Formula; Symmetry; Theory; Remark; Formation enthalpy [eV/atom]; experimental value
ZnTi2Mo; P4/mmm; vdW-DF3-opt2; -; -0.23; -
Mo₃NbHf₂; R3̄m, rhombohedral; r²SCAN; -; -0.14; -
AlCuAg; I4mm, tetragonal; PBEsol; -; -0.13; -
InBPAs; Pmm2; MS-PBEl; -; 0.12; -
Ga₃In₃As₄P₂; P3m1, trigonal; r2SCAN+D3(BJ)-ATM+SOC; -; -0.38; -
Ta₂Hf₂C₃; I4/mmm, tetragonal; AM05; doubtful: it includes the strain energy of another functional's geometry; -0.69; -
Ba4Sr2ZrO8; I4/mmm; SOGGA; doubtful: it includes the strain energy of another functional's geometry; -2.82; -
GaLiSi; P6₃/mmc, hexagonal; mBEEF; -; -0.05; -
AlTi₄N₂S; P6̄m2, hexagonal; RPA@r2SCAN; -; -1.41; -
zinc telluride; P6₃mc, hexagonal; PBEsol; -; -0.40; ZnTe (F-43m): formation enthalpy -119.2 kJ/mol (experimental value from handbooks)
VTiZr₂N₄; I4/mmm, tetragonal; SevenNet-0 (machine-learned potential); not the ground state; -1.46; -
Sn₂CdZnP₂As₂; C2, monoclinic; PBEsol; -; -0.12; -
NbCsF₃; Pm3̄m, cubic; GAM; -; -2.03; -
TiCu3; Fm-3m; r²SCAN; -; -0.07; -
HgRh₂Nb; I4/mmm, tetragonal; rVV10; doubtful: it includes the strain energy of another functional's geometry; -0.20; -
GaGePb; R-3m; optPBE-vdW; -; 0.21; -
Na2In3Br2Cl3; Cm; mBEEF; doubtful: it includes the strain energy of another functional's geometry; -1.28; -
Pb₆SSe₃Te₂; C2/m, monoclinic; PET-OMAD-S (machine-learned potential); -; -0.46; -
KRbCs₂Cl₃F; Pm, monoclinic; PBEsol+D3(BJ); -; -2.41; -
Pt₂PdTe₃Se₃; R3, rhombohedral; rVV10; -; -0.32; -
AlGa₃AsSbP₂; Pmm2, orthorhombic; r²SCAN; -; -0.43; -
Cu3AuF8; C2/m; HSE06+D3(BJ); not the ground state; -1.46; -
ZnC₄H₄S₄; C2, monoclinic; r²SCAN; -; -0.11; -
ScRu6P4; P-6m2; MS-B86bl; -; -0.73; -
CuSiAsTe; R3m; HSE06; -; -0.06; -
Mo3Al2GaSb3; Fmm2; r²SCAN; -; -0.11; -
Ni₂LiAsP; Cmcm, orthorhombic; LDA; doubtful: it includes the strain energy of another functional's geometry; -0.54; -
RbPSSe₂; Immm, orthorhombic; PBEsol; -; -0.57; -
Ga₃Mo; Pm3̄m, cubic; r²SCAN; -; 0.13; -
MgLaCo2P2; P-3m1; HSE06; -; -0.64; -
AgHgInSe3; Cm; LDA; doubtful: it includes the strain energy of another functional's geometry; -0.29; -
SnIn₃Au₂; P4̄m2, tetragonal; HSE06; -; -0.23; -